r²SCAN gives intermetallic Hf3Ti2In (Cmmm) a length of lattice vector a of 4.347 Å, a lattice parameter b of 13.33 Å, a unit-cell parameter c of 4.219 Å, a mass per unit volume of 10.14 g/cc, a mean nearest-neighbour distance of 2.989 Å and a shortest Ti–X distance (X in the first shell) of 2.969 Å. r²SCAN predicts that chalcopyrite CuBSe2 has a length of lattice vector a of 5.286 Å, a unit-cell parameter c of 9.674 Å, a mass per unit volume of 5.707 g/cc, a mean nearest-neighbour distance of 2.162 Å and a mean bond length at the B site for 4-fold coordination of 2.090 Å. r²SCAN predicts that CuCdGaSe3 (copper cadmium gallium selenide) (Cm) has a length of lattice vector a of 13.53 Å, a lattice parameter b of 4.056 Å, a unit-cell parameter c of 5.820 Å, a mass per unit volume of 5.566 g/cc, a mean nearest-neighbour distance of 2.439 Å and a mean bond length at the Cu site for 4-fold coordination of 2.413 Å. r²SCAN gives ZnSiN2 (R-3m) (uniaxially strained by +0.5% along [0001]) a length of lattice vector a of 2.819 Å, a unit-cell parameter c of 14.99 Å, a mass per unit volume of 5.868 g/cc, a mean nearest-neighbour distance of 1.988 Å, a shortest Zn–X distance (X in the first shell) of 2.205 Å and a longest Zn bond length in the first coordination shell of 2.205 Å. HSE predicts that AlGaTe3 (aluminum gallium telluride) (Cc) (biaxially strained by -2% in the (100) plane) has a length of lattice vector a of 7.449 Å, a lattice parameter b of 12.41 Å, a unit-cell parameter c of 7.276 Å, a mass per unit volume of 5.070 g/cc, a mean nearest-neighbour distance of 2.583 Å and a shortest Te–X distance (X in the first shell) of 2.542 Å. r²SCAN predicts that ordered Mg0.4Cd0.6Se (I-4m2) has a length of lattice vector a of 4.292 Å, a unit-cell parameter c of 30.15 Å, a mass per unit volume of 4.668 g/cc and a mean nearest-neighbour distance of 2.606 Å. r²SCAN gives MgZn2N2 (P-3m1) (+1% biaxial strain in the (0001) plane) a length of lattice vector a of 3.344 Å, a unit-cell parameter c of 5.677 Å, a mass per unit volume of 5.529 g/cc, a mean nearest-neighbour distance of 2.097 Å, a shortest Zn–X distance (X in the first shell) of 2.034 Å and a longest Zn bond length in the first coordination shell of 2.034 Å. r²SCAN gives ordered Mg0.25Zn0.75O (P-43m) (under 6 GPa) a length of lattice vector a of 4.501 Å, a mass per unit volume of 5.178 g/cc, a mean nearest-neighbour distance of 1.941 Å, a shortest O–X distance (X in the first shell) of 1.933 Å, a longest O bond length in the first coordination shell of 1.955 Å and a ΔV/V0 of -3.719 %. r²SCAN predicts that Cu3Au-type PtNi3 has a length of lattice vector a of 3.623 Å, a mass per unit volume of 12.96 g/cc, a mean nearest-neighbour distance of 2.562 Å, a shortest Pt–X distance (X in the first shell) of 2.562 Å and a longest Pt bond length in the first coordination shell of 2.562 Å. Experimentally, it has a = 3.65 Å (L1_2). r²SCAN predicts that ordered Ge0.75Si0.25O2 (C2/m) has a length of lattice vector a of 8.690 Å, a lattice parameter b of 5.656 Å, a unit-cell parameter c of 4.365 Å, a mass per unit volume of 5.789 g/cc, a mean nearest-neighbour distance of 1.823 Å and an interaxial angle β in the conventional cell of 90.18 deg. r²SCAN predicts that BeCdHgTe3 (beryllium cadmium mercury telluride) (Cm) has a length of lattice vector a of 14.63 Å, a lattice parameter b of 4.383 Å, a unit-cell parameter c of 6.334 Å, a mass per unit volume of 6.388 g/cc, a mean nearest-neighbour distance of 2.582 Å and an interaxial angle β in the conventional cell of 115.6 deg. r²SCAN gives MgLaCuP2 (magnesium lanthanum copper phosphide) (P3m1) a length of lattice vector a of 4.148 Å, a unit-cell parameter c of 6.923 Å, a mass per unit volume of 4.649 g/cc, a mean nearest-neighbour distance of 2.580 Å, a shortest Cu–X distance (X in the first shell) of 2.495 Å and a longest Cu bond length in the first coordination shell of 2.630 Å. r²SCAN gives intermetallic Ta4NiCo (I422) (uniaxially strained by +1% along [001]) a length of lattice vector a of 6.118 Å, a unit-cell parameter c of 4.952 Å, a mass per unit volume of 15.08 g/cc, a mean nearest-neighbour distance of 2.565 Å, a shortest Co–X distance (X in the first shell) of 2.476 Å and a longest Co bond length in the first coordination shell of 2.610 Å. HSE gives K2IClF2 (I4mm) a length of lattice vector a of 3.932 Å, a unit-cell parameter c of 20.35 Å, a mass per unit volume of 2.939 g/cc, a mean nearest-neighbour distance of 2.475 Å and a mean bond length at the I site for 2-fold coordination of 2.369 Å. r²SCAN predicts that ordered Ga0.2Al0.8N (Immm) (under 6 GPa) has a length of lattice vector a of 2.860 Å, a lattice parameter b of 4.046 Å, a unit-cell parameter c of 14.32 Å, a mass per unit volume of 4.965 g/cc, a mean nearest-neighbour distance of 2.006 Å and a shortest Ga–X distance (X in the first shell) of 2.023 Å. HSE predicts that ordered Hg0.2Zn0.8Te (I-4m2) has a length of lattice vector a of 4.397 Å, a unit-cell parameter c of 31.24 Å, a mass per unit volume of 6.048 g/cc, a mean nearest-neighbour distance of 2.682 Å, a shortest Te–X distance (X in the first shell) of 2.663 Å and a longest Te bond length in the first coordination shell of 2.813 Å. r²SCAN predicts that HfGaSe (hafnium gallium selenide) (P4/nmm) has a length of lattice vector a of 3.655 Å, a unit-cell parameter c of 8.469 Å, a mass per unit volume of 9.603 g/cc and a mean nearest-neighbour distance of 2.696 Å. r²SCAN predicts that In4NAs3 (Pmm2) has a length of lattice vector a of 4.113 Å, a lattice parameter b of 8.328 Å, a unit-cell parameter c of 5.754 Å, a mass per unit volume of 5.881 g/cc, a mean nearest-neighbour distance of 2.411 Å and a mean bond length at the As site for 4-fold coordination of 2.623 Å. r²SCAN gives alpha-SnS (Pnma) a length of lattice vector a of 11.34 Å, a lattice parameter b of 3.955 Å, a unit-cell parameter c of 4.554 Å, a mass per unit volume of 4.903 g/cc, a mean nearest-neighbour distance of 2.638 Å and a shortest S–X distance (X in the first shell) of 2.638 Å. In experiments on it, a = 11.201, b = 3.988, c = 4.332 Å (powder XRD, on the paper's own axes) and the density is 5.2 g/cm³ (orthorhombic). r²SCAN+D3(BJ) predicts that Hf2ZrSeTe5 (P3m1) (under 6 GPa) has a length of lattice vector a of 3.787 Å, a unit-cell parameter c of 18.73 Å, a mass per unit volume of 8.314 g/cc, a mean nearest-neighbour distance of 2.790 Å, a shortest Se–X distance (X in the first shell) of 2.638 Å and a longest Se bond length in the first coordination shell of 2.638 Å. r²SCAN predicts that Au3AsTe4 (I-42m) (biaxially strained by +1.5% in the (001) plane) has a length of lattice vector a of 6.374 Å, a unit-cell parameter c of 12.14 Å, a mass per unit volume of 7.917 g/cc, a mean nearest-neighbour distance of 2.712 Å, a shortest As–X distance (X in the first shell) of 2.731 Å and a longest As bond length in the first coordination shell of 2.731 Å. r²SCAN predicts that La3AlO (lanthanum aluminum oxide) (Pm-3m) has a length of lattice vector a of 5.039 Å, a mass per unit volume of 5.967 g/cc and a mean nearest-neighbour distance of 2.728 Å. When it is measured, a = 5.032 Å (X-ray powder diffraction). r²SCAN gives In4P2AsSb (P3m1) (at 1 GPa) a length of lattice vector a of 4.289 Å, a unit-cell parameter c of 14.16 Å, a mass per unit volume of 5.283 g/cc, a mean nearest-neighbour distance of 2.601 Å, a shortest Sb–X distance (X in the first shell) of 2.731 Å and a longest Sb bond length in the first coordination shell of 2.815 Å. r²SCAN+rVV10 gives ordered MoS0.5Te1.5 (P-3m1) (biaxially strained by -3% in the (0001) plane) a length of lattice vector a of 3.341 Å, a unit-cell parameter c of 28.01 Å, a mass per unit volume of 7.443 g/cc, a mean nearest-neighbour distance of 2.604 Å, a shortest S–X distance (X in the first shell) of 2.427 Å and a longest S bond length in the first coordination shell of 2.427 Å.